Calculated properties

We ran PBEsol on AlN (#216) (+2.25% equibiaxial strain in (111)) (remark: without LO-TO splitting) and found that its ω_max(Γ) is 634 1/cm. In experiments on AlN (F-43m), the highest zone-centre phonon is 646 cm⁻¹ (film, infrared spectroscopic ellipsometry). We ran LDA (VWN) on Cu3Au-type Pt3Sn (P = 6 GPa) and found that its average DOS within approximately ±0.2 eV of the Fermi level is 0.292 states/eV per atom and its Fermi-surface average of vF is 3.184 10⁵ m/s.